Computed values

ordered BaIn2.5Al1.5 in P-4m2, -0.75% (001) biaxial strain by r2SCAN meta-GGA → volume 27.2 Å³/atom
RbFeGaF6 in P312 by DFT (PBEsol) → volume 16.6 Å³/atom
Ti12FeCo3 in C2/m by r2SCAN meta-GGA → volume 14.8 Å³/atom
ordered HgSn0.5Si0.5As2 in Aem2 by PET-OMAD-S (machine-learned potential) → volume 26.1 Å³/atom
C4H12F4O2Te2Sn2 in P-1 by SevenNet-0+D3(BJ) (machine-learned potential) → volume 12.7 Å³/atom
Cu2In3Sn2 in C2/m by PET-MAD-S 1.6 (machine-learned potential) → volume 21.5 Å³/atom
Ta4Mo3 in R3m by DFT (PBEsol) → volume 16.5 Å³/atom
Hg2Cd4S3Se3 in P3m1, pressure: 1 GPa by MACE-MPA-0 (machine-learned potential) → volume 27.9 Å³/atom
sodium gallate in P6_3/mmc by DFT (PBEsol) → volume 12.4 Å³/atom [experiment: NaGaO2 (Pna21): volume 13.12 Å³/atom (diffraction)]
TaNbSe5 in C2/m by DFT (PBEsol) → volume 27.6 Å³/atom
GdNb2Al4 in I4/mmm by DFT (PBEsol) → volume 18.3 Å³/atom
MgTaPtAu in I-4m2 by r2SCAN meta-GGA → volume 16.6 Å³/atom
Ta4VC4 in I4/m by DFT (PBEsol) → volume 11.6 Å³/atom
MgRh4Al3 in P4/mmm by DFT (PBEsol) → volume 13.4 Å³/atom
yttrium disilicate in Fd-3m by DFT (PBEsol) → volume 10.1 Å³/atom [experiment: Y2Si2O7 (C2/m): volume 12.91 Å³/atom (100 K, diffraction)]
SnCl2F in I4/mmm, pressure: 2 GPa by HSE06 hybrid DFT → volume 28.5 Å³/atom
RuCoCuAl in P4mm by PET-OMat-S (machine-learned potential) → volume 12.4 Å³/atom
MgTiZn in P4/nmm by r2SCAN meta-GGA → volume 17.5 Å³/atom
Ta5Cu in C2/m by HSE06 hybrid DFT → volume 17.4 Å³/atom
RhNi2Cu2Al5 in P4mm, +1% (001) biaxial strain by r2SCAN meta-GGA → volume 12.6 Å³/atom
C22H12Te4 in P-1 by r2SCAN+rVV10 → volume 12.7 Å³/atom
Ruddlesden-Popper barium orthostannate by HSE06 hybrid DFT → volume 16.3 Å³/atom [experiment: volume 16.17 Å³/atom (diffraction)]
SnPt3Te8 in P-3m1, +2% (0001) biaxial strain by rev-vdW-DF2 → volume 26.8 Å³/atom
MgAgAs-type TiPtGe by r2SCAN meta-GGA → volume 17.5 Å³/atom
Y6As5S in C2/m, +2% (001) biaxial strain by DFT (PBEsol) → volume 23.7 Å³/atom
Fe4MnPd3 in P4/mmm by DFT (PBEsol) → volume 13.0 Å³/atom
CaAs in P-62m, -0.5% uniaxial strain parallel to [0001] by MACE-MPA-0 (machine-learned potential) → volume 26.4 Å³/atom [experiment: unstrained CaAs (P-62m): volume 26.39 Å³/atom (diffraction)]
boron arsenide in P4_2/mnm by DFT (PBEsol) → volume 14.4 Å³/atom [experiment: BAs (F-43m): volume 13.63 Å³/atom (diffraction)]
CaMn2P2 in I4/mmm, antiferromagnetic order between adjacent (110) planes by DFT (PBEsol) → volume 14.3 Å³/atom
HfNbF6 in Fm-3m, -0.5% (111) biaxial strain by DFT (PBEsol) → volume 17.5 Å³/atom
Ta2AlC MAX phase in P63/mmc, at 5 GPa by r2SCAN meta-GGA → volume 13.9 Å³/atom
TlCuSe in P63/mmc by PET-MAD-S 1.6 (machine-learned potential) → volume 23.8 Å³/atom